1. BeCd2Te3 (beryllium cadmium telluride) (P3m1, no. 156): PET-OMat-S (machine-learned potential) elastic modulus C44 14.87 GPa, Hill-averaged Poisson ratio 0.320, longitudinal sound speed in the polycrystalline material 3.336 km s⁻¹, transverse elastic wave velocity in the polycrystal 1.718 km s⁻¹, Debye temperature (elastic) 181.1 K
2. Sn4C3Ge (P3m1, no. 156): DFT-PBE near-Fermi-level density of states (DOS, window half-width ≈ 0.2 eV) 0.237 states/eV per atom
3. galena (PbS) (Fm-3m, no. 225): HSE06@PBE theoretical lowest direct band-gap energy E_dir 0.812 eV [experimental value: smallest direct gap = 0.41 eV (rocksalt, 300 K)]
4. InGa5NAs5 (P3m1, no. 156): PET-OMAD-S (machine-learned potential) polycrystalline shear modulus in the Voigt-Reuss-Hill approximation 21.32 GPa, Hill-averaged Young's modulus 57.91 GPa, elastic modulus C11 89.93 GPa, elastic modulus C12 69.25 GPa, elastic modulus C13 38.02 GPa, elastic modulus C33 141.8 GPa
5. MnFePtCo5 (Pmmm), -2% uniaxial strain along [010]: DFT-PBE atomic volume 12 A^3/atom
6. Bi3Te2Se (P-3m1, no. 164): PET-OMat-S+D3(BJ) (machine-learned potential) (remark: without LO-TO splitting) highest Γ-point phonon frequency 155 1/cm
7. 2H-SnS2, -3.6% uniaxial strain along [1-100]: PBE+D3(BJ) (remark: without LO-TO splitting) highest Γ-point phonon frequency 344 1/cm [experimental value: unstrained SnS2 (P-3m1): highest zone-centre phonon = 339 cm⁻¹ (single crystal, room-temperature far-infrared reflectivity)]
8. ordered Ga0.5Al0.5As0.5Sb0.5 (R3m, no. 160), -2% biaxial strain in the (0001) plane: HSE06@PBE (remark: doubtful: the step to a band edge, which was taken from another method's bands, may not hold here) theoretical bandgap 0.8 eV
9. ZrSeTe (P-6m2, no. 187), on the lattice of WSeTe: DFT-PBE theoretical bandgap 0.0 eV
10. TiRuCN (R3m): DFT (r2SCAN) ρ_calc 7.158 g/cm³, average nearest-neighbor distance 2.015 Å, cell length a 3.098 Å, unit cell dimension c 14.64 Å, ⟨d_NN⟩ (Ru site, 6-fold coordination) 2.202 Å
11. V6PN2 (P-31m, no. 162), P-31m order with 33% unlike pairs: DFT (LDA) formation energy -0.9 eV atom⁻¹
12. NaLaBi intermetallic (I4/mmm, no. 139): DFT-PBE near-Fermi-level density of states (DOS, window half-width ≈ 0.2 eV) 0.657 states/eV per atom
13. antifluorite Ca2Sn: DFT (LDA) bulk modulus K 35 GPa
14. WTiSSe3 (P3m1, no. 156): DFT-PBEsol near-Fermi-level density of states (DOS, window half-width ≈ 0.2 eV) 0.219 states/eV per atom
15. LaPdCu4 intermetallic (R3m, no. 160), at 6 GPa: PET-OMat-S (machine-learned potential) atomic volume 15 A^3/atom
16. NaZnAs (sodium zinc arsenide) (P4/nmm, no. 129), +2.25% biaxial strain in the (001) plane, other dimensions held: DFT (r2SCAN) lowest zone-centre optic mode frequency (negative when imaginary) 66.61 1/cm